Computed values

r2SCAN gives Mn₃NiSi₄Y₂ (space group P-4m2, No. 115) an a-axis length of 3.913 Å, a lattice constant c of 10.32 Å, a crystal density of 5.398 g/cm^3, an avg. NN distance r_NN of 2.514 Å and a mean bond length at the Mn site for 4-fold coordination of 2.392 Å.

HSE06 predicts that the Ag₃In₃Zn(0001) surface (space group P6₃/mmc, No. 194) (11.1 Å thick film) has a calculated band gap E_g of 0.00 eV.

PBEsol gives Ga2Al2S2TeSe3 (space group P1) a ΔE_f of -0.67 eV/atom.

WC predicts that In₃Pd₂PtTi₃ (space group P-62m, No. 189) has a net magnetization of 0.14 Bohr magnetons per atom.

HSE06 predicts that BiF₃ (space group Cmcm, No. 63) has a calculated direct band gap of 6.447 eV.

HSE06 predicts that Hf_Zr in N₅Ti₂VZr₂ (space group R-3m, No. 166) (sublattice concentration 1/8) (remark: doubtful: the cells may differ in a second way, such as a distortion that only some of them made, so their differences needn't come from the stated change) has a density of states within about 0.4 eV of the Fermi energy of 0.308 states/eV per atom.

r2SCAN gives a neutral Cu-on-P antisite in NpCuPO (space group P4/nmm) (32-atom cell, from the pure elements) (remark: doubtful: it includes the strain energy of another functional's geometry) a defect formation enthalpy ΔH_f of 1.57 eV.

HSEsol predicts that the GdNaSe₂(11-20) surface (space group R-3m, No. 166) (6.2 Å thick film) has a calculated band gap E_g of 1.86 eV.

SevenNet-l3i5 (machine-learned potential) gives S₃Zr₂ (space group C2/m, No. 12) a ΔE_f of -1.62 eV/atom.

EV93 gives monoclinic GeMnO₃ (remark: not the ground state) a net magnetization of 1.00 Bohr magnetons per atom.

evGW0@r²SCAN gives BiInS₃ (space group Pnma, No. 62) a calculated maximum gap around the Fermi energy of 2.285 eV and a calculated E_LUMO − E_HOMO of 2.285 eV. Experiment gives BiInS3 (Pnma) a band gap of 1.3 eV (film, 500 nm, optical absorption).

r²SCAN-L gives Au2Ag3 (space group R-3m) (remark: doubtful: it includes the strain energy of another functional's geometry) a ΔE_f of -0.04 eV/atom.

BEEF-vdW gives neutral V_Sc (6-fold site) in CuS₈Sc₅ (space group F-43m, No. 216) (28-atom supercell, elemental reference states) (remark: doubtful: it includes the strain energy of another functional's geometry) a defect formation enthalpy ΔH_f of 7.70 eV.

r²SCAN+D3(BJ)-ATM predicts that the L10 PtV(101) surface (15.4 Å thick film) has a surface energy of 2.67 J/m2.

HSE06 predicts that neutral Mnᵢ in CaF₆Mn (space group P312, No. 149) (24-atom supercell) has a calculated E_LUMO − E_HOMO of 0.000 eV, a total spin magnetic moment of the cell of 16 μ_B and a max. atomic spin moment m_s of 4.332 μ_B.

LDA predicts that Al substituting for Sn in FrSnBr3 (space group Pm-3m) (25% Al) (remark: doubtful) has a total spin magnetic moment of the cell of 0.003 μ_B and a max. atomic spin moment m_s of 0.001 μ_B.

HISS gives Bi₂LiO₆Ru (space group P2₁/c, No. 14) (remark: not the ground state) a calculated maximum gap around the Fermi energy of 2.063 eV, a calculated E_LUMO − E_HOMO of 2.063 eV and a max. atomic spin moment m_s of 1.869 μ_B.

r²SCAN+D3(BJ) predicts that BaGeAsP (space group I212121) (remark: doubtful: it includes the strain energy of another functional's geometry) has a mixing enthalpy with respect to I-42d BaGeP₂ and I-42d BaGeAs₂ of 5.608 meV/atom.

r²SCAN+SOC gives AgInLaSr (space group F-43m, No. 216) a calculated band gap E_g of 0.00 eV.

HSE06 gives Fe11Si5 (space group Pm-3m) a density of states within about 0.4 eV of the Fermi energy of 0.404 states/eV per atom, a spin polarization ratio near the Fermi energy of -42.77 % and a max. atomic spin moment m_s of 3.097 μ_B.

HSE06 gives Au4In (space group I4/m) (remark: doubtful: it includes the strain energy of another functional's geometry) a ΔE_f of -0.12 eV/atom.

HISS gives the anti-B-sesquioxide-type Mg₃N₂(100) surface (space group C2/m, No. 12) (15.3 Å thick film) a calculated band gap E_g of 2.06 eV. Measurements on bulk Mg3N2 (Ia-3) find a band gap of 2.8 eV.

PBEsol gives CoInTi₂ (space group C2/m, No. 12) a ΔE_f of -0.32 eV/atom.

PBEsol gives MnFeCo20Ni2 (space group Amm2) (remark: doubtful) a mean bond length at the Mn site for 12-fold coordination of 2.450 Å.

BEEF-vdW predicts that Sr_Ba (9-fold site) in Al₅Ba₅P (space group P-6m2, No. 187) (sublattice concentration 1/15) (remark: doubtful: it includes the strain energy of another functional's geometry) has an energy of substitution of 0.16 eV.

r2SCAN predicts that LaBiTe (space group Pnma) has an electron effective mass of 0.45 m0.

r2SCAN predicts that ScRhCuAl (space group F-43m) has a V/N of 14.9 A^3/atom.

HSE06 gives S₂SeZn₃ (space group P6₃mc, No. 186) a calculated maximum gap around the Fermi energy of 2.786 eV and a calculated E_LUMO − E_HOMO of 2.786 eV.

HISS predicts that the As₂CoO₆(10-11) surface (space group P-31m, No. 162) (9.1 Å thick film) (remark: not the ground state) has a net magnetization of 0.33 Bohr magnetons per atom.

r2SCAN predicts that K_Sr (15-fold site) in Al₂Cu₄Sr₃ (space group C2/m, No. 12) (sublattice concentration 1/9) has a density of states within about 0.4 eV of the Fermi energy of 0.476 states/eV per atom.

PBEsol gives the Cu₅Mg(10-10) surface (space group R32, No. 155) (5.2 Å thick film) a surface energy of 1.61 J/m2.

PBEsol predicts that C₃Ta₂Ti₂ (space group C2/m, No. 12) has a density of states within about 0.2 eV of the Fermi energy of 0.314 states/eV per atom, a Hill-averaged shear modulus G_H of 150.1 GPa, a Young's modulus (Voigt–Reuss–Hill average) of 371.5 GPa, a ν (Hill average) of 0.238, a polycrystalline longitudinal sound velocity of 6.635 km/s and a S-wave velocity of the polycrystalline material of 3.892 km/s.